Computed values

Formula  Space group  Case  experiment  Functional  Remark  Result
orthorhombic MgSiAsP  I2$_1$2$_1$2$_1$, no. 24  -  -  DFT-PBEsol  doubtful  static permittivity 12.0
rhombohedral CaPdH$_6$  R$\bar{3}$m, no. 166  -  -  DFT-r2SCAN  -  calculated band gap 1.67 eV
tetragonal Ti$_3$Mn$_2$Fe  P4/mmm, no. 123  -  -  DFT-PBEsol  -  transverse speed of sound in a polycrystal 3.400 km/s; elastic Debye temperature 486.5 K
trigonal W$_3$MoS$_3$Se$_5$  P3m1, no. 156  -  -  PET-OMAD-S+D3(BJ) (machine-learned potential)  -  volume 17.9 Å³/atom
LaLuO3  R-3  -  LaLuO3 (Pnma): optical gap = 5.6 eV (at an unstated temperature, on a single crystal)  B3PW91  -  calculated smallest direct gap 6.159 eV
Si4Ge3Sn  Cm  -3% biaxial strain in the (001) plane, other dimensions held  -  DFT-r2SCAN  without LO-TO splitting  top optical phonon 526 cm-1
CdI2-type NiO$_2$  -  ε_[1$\bar{1}$00] = -0.75%, uniaxial  -  PBEsol+DMFT  -  largest lasting moment of a d shell in the paramagnet 0.050 μB; largest instantaneous moment of a d shell 1.197 μB
trigonal MgZnO$_2$  P3m1, no. 156  ε_[0001] = +1.5%, uniaxial  -  DFT-PBEsol  -  volume 11.9 Å³/atom
Mg2NCl  P63/mmc  -  -  DFT-r2SCAN  -  volume 13.9 Å³/atom
monoclinic InScGaAl$_2$N$_5$  Cm, no. 8  -  -  PET-OMAD-S (machine-learned potential)  -  energy of formation -1.02 eV/atom
rhombohedral NaAg$_2$InCl$_6$  R3, no. 146  -  -  DFT-PBEsol  -  lowest optical phonon at the zone centre (negative if imaginary) 39.41 cm⁻¹; mean electronic relative permittivity 3.826; long-wavelength refractive index (mean over directions) 1.956
NiAu  P4/nmm  -  -  DFT-r2SCAN  -  lowest optical phonon at the zone centre (negative if imaginary) 67.53 cm⁻¹
2H-TaSe$_2$  -  +2.25% shear deformation between [1$\bar{1}$00] and [0001]  unstrained TaSe2 (2H, P63/mmc): band gap = 0 eV (a metal, no gap)  HSE06+D3(BJ)  -  calculated band gap 0.00 eV
monoclinic BAl$_4$Sb$_5$  Cm, no. 8  -  -  DFT-HSE06  -  lowest optical phonon at the zone centre (negative if imaginary) 61.97 cm⁻¹
orthorhombic V$_3$PtN  Pmmm, no. 47  -  -  DFT-PBEsol  -  lowest optical phonon at the zone centre (negative if imaginary) 96.82 cm⁻¹
rhombohedral Rb$_2$SrSe$_2$O$_8$  R$\bar{3}$m, no. 166  -  -  DFT-PBEsol  -  volume 16.1 Å³/atom
CaFe2O4-type SrIn$_2$O$_4$  -  (001) biaxial strain, ε = -0.8%  -  r²SCAN+D3(BJ)  -  mean electronic relative permittivity 4.166; long-wavelength refractive index (mean over directions) 2.041
trigonal Cd$_2$Zn$_4$SeTe$_5$  P3m1, no. 156  -  -  PET-OMAD-S (machine-learned potential)  -  shear modulus (Hill average) 19.26 GPa; Young's modulus (Hill average) 50.77 GPa; elastic constant C11 73.27 GPa; elastic constant C12 31.15 GPa; elastic constant C13 30.46 GPa; elastic constant C33 88.44 GPa
trigonal TiPt$_2$S$_2$Se$_4$  P3m1, no. 156  (0001) biaxial strain, ε = -1%  -  rVV10  without LO-TO splitting  top optical phonon 307 cm-1
orthorhombic HgSiS  Pmn2$_1$, no. 31  -  -  sX-LDA  -  volume 21.5 Å³/atom
BaAu2Ga2  I4/mmm  +0.75% uniaxial strain along [001]  -  HSE12  -  density of states within about 0.2 eV of the Fermi level 0.428 states/eV per atom; energy relative to the unstrained cell 0.160 meV/atom; uniaxial stress, positive in tension 0.289 GPa
tetragonal RuGe$_2$  I4/mcm, no. 140  -  -  PET-OMat-S (machine-learned potential)  -  elastic constant C44 13.86 GPa; highest zone-centre vibration of the computed cell 262.6 cm⁻¹; Poisson's ratio (Hill average) 0.389; longitudinal speed of sound in a polycrystal 4.624 km/s; transverse speed of sound in a polycrystal 1.972 km/s; elastic Debye temperature 264.6 K
tetragonal Ba$_2$VS$_2$Se$_2$  I4/mmm, no. 139  -  -  DFT-r2SCAN  -  energy of formation -1.80 eV/atom
tetragonal PdCo$_8$  I4/mmm, no. 139  -  -  r²SCAN+rVV10  -  volume 11.2 Å³/atom
hexagonal Cs$_2$AgAuTe$_2$  P$\bar{6}$m2, no. 187  -  -  DFT-HSE06  -  calculated band gap 0.15 eV
rhombohedral GaAl$_3$SbAs$_3$  R3m, no. 160  ε_[1$\bar{1}$00] = -3.6%, uniaxial  -  DFT-HSE06  -  calculated band gap 0.62 eV
orthorhombic Cs$_2$AuAs  Cmcm, no. 63  (001) biaxial strain, ε = -0.75%  -  DFT-r2SCAN  -  volume 36.7 Å³/atom
trigonal Ti$_6$Al$_2$O  P$\bar{3}$m1, no. 164  -  -  DFT-PBEsol  without LO-TO splitting  top optical phonon 497 cm-1
monoclinic Li$_2$CdSnS$_3$Se  Cm, no. 8  -  -  optB86b-vdW  doubtful: it includes the strain energy of another functional's geometry  energy of formation -0.92 eV/atom
rhombohedral Hf$_2$V$_3$Cu  R$\bar{3}$m, no. 166  -  -  DFT-r2SCAN  -  density of states within about 0.2 eV of the Fermi level 1.018 states/eV per atom; Drude plasma energy (mean over directions) 3.684 eV; Drude plasma energy (in the basal plane) 3.745 eV; Drude plasma energy (along c) 3.558 eV; resistivity times mean free path, ρλ (mean over directions) 10.79 10⁻¹⁶ Ω m²; resistivity times mean free path, ρλ (in the basal plane) 10.40 10⁻¹⁶ Ω m²
orthorhombic GaAl$_3$N$_4$  Amm2, no. 38  -  -  G0W0+BSE  -  refractive index at 589 nm with excitons 2.232
orthorhombic ZnAsP  I2$_1$2$_1$2$_1$, no. 24  -  -  vdW-DF3-opt2  -  calculated band gap 0.47 eV